La3Ga in No. 194; DFT (PBE); V/N 30.2 Å³/atom
scheelite calcium wolframate; r2SCAN meta-GGA; V/N 13.0 Å³/atom; vs experiment: volume = 13.03 Å³/atom (diffraction)
α-sodium metathioantimonite; r²SCAN+rVV10; V/N 23.6 Å³/atom; vs experiment: NaSbS2 (P-1): volume = 23.95 Å³/atom (diffraction)
SrZnAl3 in I4mm; r2SCAN meta-GGA; V/N 21.0 Å³/atom
WH2 in No. 225; r2SCAN meta-GGA; V/N 7.1 Å³/atom
LiBaAs in P-6m2; r2SCAN meta-GGA; V/N 27.2 Å³/atom
HfNCl in Pmmn; r²SCAN+D4; V/N 19.6 Å³/atom
CaBeSi in No. 187; r2SCAN meta-GGA; V/N 19.1 Å³/atom
Tl2BeSiTe4 in No. 121; r²SCAN+rVV10; V/N 29.2 Å³/atom
KInO2 in No. 166; HSE06 hybrid DFT; V/N 14.5 Å³/atom
BeTe (beryllium telluride) in No. 216; r2SCAN meta-GGA; V/N 22.6 Å³/atom
BeAlB in No. 216; r2SCAN meta-GGA; V/N 10.1 Å³/atom
Tl3GaF6 in No. 225; r2SCAN meta-GGA; V/N 18.1 Å³/atom
CaPtSi in No. 14; r2SCAN meta-GGA; V/N 19.9 Å³/atom
KLiTe in P4/nmm; r2SCAN meta-GGA; V/N 30.1 Å³/atom; vs experiment: volume = 30.12 Å³/atom (diffraction)
YCuS2 in No. 156; r2SCAN meta-GGA; V/N 20.2 Å³/atom; vs experiment: YCuS2 (Pnma): volume = 21.06 Å³/atom (diffraction)
half-Heusler ThRhSb; r²SCAN+rVV10; V/N 24.8 Å³/atom
KZnAs in No. 194; r²SCAN+rVV10; V/N 25.7 Å³/atom; vs experiment: volume = 26.43 Å³/atom (diffraction)
K2PbO3 (potassium metaplumbate) in No. 36; HSE06 hybrid DFT; V/N 18.7 Å³/atom; vs experiment: K2PbO3 (P63/mcm): volume = 15.87 Å³/atom (diffraction)
RhH2 (rhodium dihydride) in No. 225; r2SCAN meta-GGA; V/N 6.8 Å³/atom
Ca2BiI in R-3m; r²SCAN+rVV10; V/N 35.1 Å³/atom
A15 Mo3Pt in Pm-3n; DFT (PBEsol); V/N 15.2 Å³/atom; vs experiment: volume = 15.50 Å³/atom (diffraction)
Ba2BiScO6 in No. 225; r2SCAN meta-GGA; V/N 14.7 Å³/atom
Ca2BiH2 in No. 139; r2SCAN meta-GGA; V/N 19.6 Å³/atom
AgZn3 in No. 194; r2SCAN meta-GGA; V/N 14.8 Å³/atom
K4BeAs2 in No. 166; r²SCAN+rVV10; V/N 33.7 Å³/atom; vs experiment: volume = 34.33 Å³/atom (diffraction)
KNaO in P4/nmm; r2SCAN meta-GGA; V/N 16.2 Å³/atom
KLiS in No. 129; r2SCAN meta-GGA; V/N 21.5 Å³/atom
Cs2LiLuCl6 in No. 225; r²SCAN+rVV10; V/N 27.4 Å³/atom
RbLuO2 in No. 166; HSE06 hybrid DFT; V/N 16.4 Å³/atom; vs experiment: volume = 15.98 Å³/atom (diffraction)
NaInO2 (sodium indate) in No. 166; HSE06 hybrid DFT; V/N 12.4 Å³/atom
BaZnAl3 in No. 107; r2SCAN meta-GGA; V/N 22.7 Å³/atom